{"compound": "Pb4S2SeTe", "space_group": "P-1", "system": "neutral Se vacancy, 32-atom cell, from the pure elements", "method": "r²SCAN", "remark": "doubtful: it includes the strain energy of another functional's geometry", "defect formation energy [eV]": 2.47}
{"compound": "GeSb2S2Te2", "space_group": "R3m", "system": "sheet, 2 layers", "method": "HSE03", "remark": "doubtful", "IP [eV]": 6.53}
{"compound": "Zr₂Ti₂S₅Se₃", "system": "isolated sheet", "method": "HSE06", "calculated Eg [eV]": 0.60}
{"compound": "delafossite LaCuO2", "space_group": "R-3m", "method": "PET-MAD-S 1.6 (machine-learned potential)", "mean atomic volume [Å³/atom]": 17.9, "measured": "volume = 18.10 Å³/atom (diffraction)"}
{"compound": "SnHfGeSiO8", "space_group": "Pm", "method": "MACE-MPA-0+D3(BJ) (machine-learned potential)", "compression modulus [GPa]": 214}
{"compound": "TiSnSi₈C₁₀", "space_group": "#160", "method": "PBEsol", "ρ [g/cm^3]": 3.817, "mean nearest-neighbor separation [Å]": 1.901, "a [Å]": 3.150, "c lattice constant [Å]": 77.67, "Sn–neighbour distance averaged over the 4 closest atoms [Å]": 2.081, "Ti–neighbour distance averaged over the 4 closest atoms [Å]": 2.002}
{"compound": "zirconium silicate", "space_group": "#150", "method": "PET-MAD-S 1.6+D3(BJ) (machine-learned potential)", "mean atomic volume [Å³/atom]": 20.0, "measured": "ZrSiO4 (I41/amd): volume = 10.93 Å³/atom (diffraction)"}
{"compound": "RuIr", "space_group": "P-6m2", "system": "(11-20) surface, 6.8 Å film", "method": "LDA", "calculated Eg [eV]": 0.00}
{"compound": "stannite-type Cu₂FeGeS₄", "system": "Sb replacing Ge, 1 in 4", "method": "PBE", "remark": "not the ground state", "energy of substitution [eV]": 1.07}
{"compound": "copper", "method": "PBE+D3", "density of states within about 0.2 eV of the Fermi energy [states/eV per atom]": 0.299, "avg. Fermi velocity vF [10⁵ m/s]": 11.11}
{"compound": "Y₂Sc₃N₅ (0 1 0) surface", "space_group": "#71", "system": "9.3 Å film", "method": "PBE", "remark": "doubtful: it includes the strain energy of another functional's geometry", "surface formation energy [J m⁻²]": 0.96}
{"compound": "SrCu₂O₂", "space_group": "#141", "method": "PBEsol0", "calculated widest DOS gap near the Fermi level EF [eV]": 3.963, "calculated gap between the highest occupied and lowest unoccupied levels [eV]": 3.963, "measured": "band gap = 3.3 eV (tetragonal, direct)"}
{"compound": "HfTi₃O₈", "space_group": "#21", "system": "neutral Xe at an interstitial site, 36-atom cell", "method": "HSEsol", "calculated widest DOS gap near the Fermi level EF [eV]": 3.687, "calculated gap between the highest occupied and lowest unoccupied levels [eV]": 3.687}
{"compound": "InGaSe₂", "space_group": "#160", "method": "PBE+D3(BJ)", "ΔHf [eV per atom]": -0.49}
{"compound": "Ga2AsSb", "space_group": "R3m", "system": "Te substituting for Sb (site 2 of 2), 1 in 8", "method": "PBE+D3(BJ)", "remark": "doubtful", "density of states within about 0.4 eV of the Fermi energy [states/eV per atom]": 0.106}
{"compound": "Cs3BrI2", "space_group": "P4/mmm", "system": "(110) surface, 9.4 Å film", "method": "LDA", "calculated Eg [eV]": 3.39}